CuSc2AsS2 (I-4m2)
functional: DFT (LDA)
volume: 21.9 Å³ per atom

TiNb2 (Cmcm, No. 63)
functional: DFT-r2SCAN
volume: 17.7 Å³ per atom

LaCoSi3 (Fmm2, No. 42)
functional: DFT-HSE06
volume: 16.5 Å³ per atom

TlHI2 (I4/mcm, No. 140)
functional: DFT-PBEsol
volume: 31.5 Å³ per atom

CoIr3Sb4S4 (R3, No. 146)
functional: DFT-PBEsol
volume: 17.7 Å³ per atom

HfSnO4 (I41/a, No. 88)
functional: DFT-r2SCAN
volume: 11.3 Å³ per atom

Ba2ZnO3 (C2/c)
functional: rigid-ion Morse (force field)
volume: 17.5 Å³ per atom
experiment: volume 17.36 Å³/atom (diffraction)

Y2CuIn (Fm-3m, No. 225)
functional: DFT-HSE06
volume: 24.4 Å³ per atom

Al2Se5 (I4/m, No. 87), uniaxial strain ε = +1% along [100]
functional: PET-MAD-S 1.6 (machine-learned potential)
volume: 25.5 Å³ per atom

CaZnOS (P63mc, No. 186)
functional: r2SCAN+D3(BJ)
volume: 17.0 Å³ per atom

LaLu3O6 (Pmn21, No. 31), -1% biaxial strain parallel to (100)
functional: DFT-PBEsol
volume: 12.5 Å³ per atom

NiAs-type PtSn, +0.8% biaxial strain parallel to (11-20)
functional: mBEEF
volume: 19.8 Å³ per atom
experiment: unstrained PtSn (P63/mmc): volume 19.78 Å³/atom (diffraction)

NbSe (P63/mmc, No. 194)
functional: HISS
volume: 17.3 Å³ per atom

La2GaSi2 (Immm)
functional: PET-MAD-S 1.6 (machine-learned potential)
volume: 23.6 Å³ per atom

AuPd2In (I4/mmm, No. 139)
functional: DFT-r2SCAN
volume: 16.7 Å³ per atom

Ga2SiSe (I-42d, No. 122), +1% biaxial strain parallel to (100)
functional: SevenNet-l3i5 (machine-learned potential)
volume: 24.9 Å³ per atom

BC8 Si, +1.5% biaxial strain parallel to (110)
functional: SCC-DFTB (tight binding)
volume: 18.9 Å³ per atom
experiment: unstrained Si (Ia-3): volume 18.26 Å³/atom (diffraction)

SrSnSe2 (R-3m)
functional: DFT-PBEsol
volume: 28.6 Å³ per atom

In2AlAs3 (P-3m1, No. 164)
functional: rSCAN
volume: 21.4 Å³ per atom

In4As3Bi (P-43m, No. 215)
functional: GFN1-xTB (tight binding)
volume: 31.4 Å³ per atom

SnSi2 (Imma, No. 74), 0.5 GPa
functional: DFT-PBEsol
volume: 23.8 Å³ per atom

2H-YCuO2 (P63/mmc), -1% biaxial strain in the (0001) plane
functional: r2SCAN+rVV10
volume: 15.0 Å³ per atom

Mg2PbZnSe4 (I-42m, No. 121)
functional: PET-MAD-S 1.6+D3(BJ) (machine-learned potential)
volume: 27.7 Å³ per atom

As2O3 (P31c, No. 159), 2.5 GPa
functional: DFT-r2SCAN
volume: 13.8 Å³ per atom
experiment: As2O3 (P21/c) at ambient pressure: volume 16.56 Å³/atom (diffraction)